Q: What does HSE give for orthorhombic ZrSn2SiO8 [Cmm2]?
A: The computed band gap is 3.8 eV.

Q: What does HSE give for Pb2ZnO2Br2 [C2/m]?
A: The computed band gap is 3.2 eV.

Q: What does r²SCAN give for TiCu3 [I4/mmm] (on the lattice of TiAl3)?
A: The computed band gap is 0.0 eV.

Q: What does r²SCAN+rVV10 give for rhombohedral HgGa4Bi4Se [R3m]?
A: The computed band gap is 0.0 eV.

Task: estimate the HSE result for orthorhombic ZrSc2Pt3Pd3In3 [Imm2] ((100) in-plane biaxial strain of +2%, no out-of-plane cell relaxation).
Answer: computed band gap 0.0 eV

Task: estimate the HSE result for tetragonal Mo2IrNi [P4/mmm].
Answer: computed band gap 0.0 eV

Task: estimate the r²SCAN result for hexagonal AgAuAl2O4 [P-6m2] (+3% axial strain along [0001] at fixed cross-section).
Answer: computed band gap 0.5 eV

Q: What does PBEsol+SOC give for tetragonal BaMg6In2 [P4/mmm]?
A: The computed band gap is 0.0 eV.

Q: What does HSE give for KTlGeCl5Br [Imm2] (on the lattice of RbTlGeCl5Br)?
A: The computed band gap is 2.8 eV.

Q: What does DFT-LDA give for tetragonal RbK2AgO2 [I4/mmm]?
A: The computed band gap is 1.4 eV.

Task: estimate the B1WC result for Mg3Mn3Se4Te2 [P3m1] (+3% biaxial strain in the (0001) plane) (remark: not the ground state).
Answer: computed band gap 1.4 eV

Task: estimate the r²SCAN+D3(BJ)-ATM result for monoclinic CaWO4 [P2/c].
Answer: computed band gap 3.8 eV

Q: What does HSE06+D3(BJ) give for monoclinic ScBiSb2Se2Te4 [Pm] ((010) in-plane biaxial strain of +1.5%, no out-of-plane cell relaxation)?
A: The computed band gap is 1.0 eV.

Q: What does GLLB-SC give for Ag2B2TeS2Se [C2] (+3.6% biaxial strain in the (001) plane)?
A: The computed band gap is 2.1 eV.

Task: estimate the PBE0 result for monoclinic MgZnHg4Se4Te2 [Cm] (at a pressure of 4 GPa).
Answer: computed band gap 1.6 eV

Q: What does HSE06+D3(BJ) give for rhombohedral MgAl2Te4 [R-3m]?
A: The computed band gap is 1.4 eV.

Q: What does HSE give for orthorhombic CaAlGaSe4 [Ama2]?
A: The computed band gap is 3.3 eV.

Q: What does HSE give for Pb3ZnSe4 [I-42m] (on the lattice of Hg3ZnSe4)?
A: The computed band gap is 0.3 eV.

Task: estimate the GGA-PBEsol result for Nb2CSb MAX phase [P63/mmc].
Answer: computed band gap 0.0 eV

Q: What does GGA-PBEsol give for BaZn2As2 [P4/mmm]?
A: The computed band gap is 0.0 eV.
In the lab, BaZn2As2 (tetragonal ThCr2Si2-type (beta), I4/mmm) shows a band gap of 0.23 eV (ceramic, four-probe dc conductivity).

Task: estimate the rMGGAC result for tetragonal Pb3SSeTe [I4mm].
Answer: computed band gap 0.9 eV

Q: What does HSE give for trigonal YInGa [P3m1] (fixed LaInGa cell)?
A: The computed band gap is 0.0 eV.

Task: estimate the HSE result for tetragonal PbSn4SeTe4 [I4mm] ((100) in-plane biaxial strain of +1%).
Answer: computed band gap 0.3 eV

Q: What does LDA+U give for rhombohedral ZnAl2TiO6 [R3]?
A: The computed band gap is 3.5 eV.